{"formula": "tetragonal CaYPt2", "sg": "P4/mmm", "xc": "HSE06", "volume [Å³/atom]": 21.4}
{"formula": "monoclinic Cs3KLi2P2", "sg": "Pm", "case": "+2.25% shear deformation between [001] and [010]", "xc": "PBEsol", "remark": "doubtful", "mean electronic relative permittivity": 6.476, "long-wavelength refractive index (mean over directions)": 2.545}
{"formula": "monoclinic SnSi2Ge3N8", "sg": "Pm", "xc": "LDA", "hole mass (harmonic mean over directions) [m_e]": 1.210, "energy of mixing from SnSi5N8 and SnGe5N8 in the Pm structure [meV/atom]": -5.331}
{"formula": "rhombohedral KNa2Au3BiSb", "sg": "R3m", "xc": "SOGGA", "lowest optical phonon at the zone centre (negative if imaginary) [cm⁻¹]": 41.70}
{"formula": "tetragonal Pd3Cd2", "sg": "I4/mmm", "xc": "LAK", "density of states within about 0.2 eV of the Fermi level [states/eV per atom]": 0.273}
{"formula": "Ca3PCl3", "sg": "Pm-3m", "xc": "r²SCAN", "Poisson's ratio (Hill average)": 0.222, "longitudinal speed of sound in a polycrystal [km/s]": 5.997, "transverse speed of sound in a polycrystal [km/s]": 3.587, "elastic Debye temperature [K]": 397.5}
{"formula": "monoclinic Hg3ZnSeTe3", "sg": "Pm", "xc": "r²SCAN", "lowest optical phonon at the zone centre (negative if imaginary) [cm⁻¹]": 12.36}
{"formula": "tetragonal Hf2Zn", "sg": "I4/mmm", "xc": "PBEsol", "resistivity from phonons at 300 K (in the basal plane) [μΩ cm]": 27.56, "resistivity from phonons at 300 K (along c) [μΩ cm]": 47.23, "electron-phonon coupling constant λ": 0.477, "electrons' mean free path at 300 K [nm]": 4.146}
{"formula": "cubic Sc2CdGa", "sg": "Fm-3m", "xc": "HSE06", "lowest optical phonon at the zone centre (negative if imaginary) [cm⁻¹]": 135.8}
{"formula": "tetragonal CdZnSe2", "sg": "P-4m2", "case": "under biaxial strain of -2% in the (001) plane", "xc": "r2SCAN0", "computed smallest direct gap [eV]": 2.748, "observed": "unstrained CdZnSe2 (alloy, F-43m): band gap = 2.1 eV (experimental value quoted from Adachi's 2009 compilation)"}
{"formula": "BaPdZn2", "sg": "R-3m", "case": "+3.6% biaxial strain in the (0001) plane, other dimensions held", "xc": "HSE12s+SOC", "density of states within about 0.2 eV of the Fermi level [states/eV per atom]": 0.525, "mean Fermi velocity [10⁵ m/s]": 5.885, "energy relative to the unstrained cell [meV/atom]": 25.50, "mean in-plane stress, positive in tension [GPa]": 4.271}
{"formula": "cubic Be3HgTe4", "sg": "P-43m", "xc": "SCAN+rVV10", "volume [Å³/atom]": 24.9}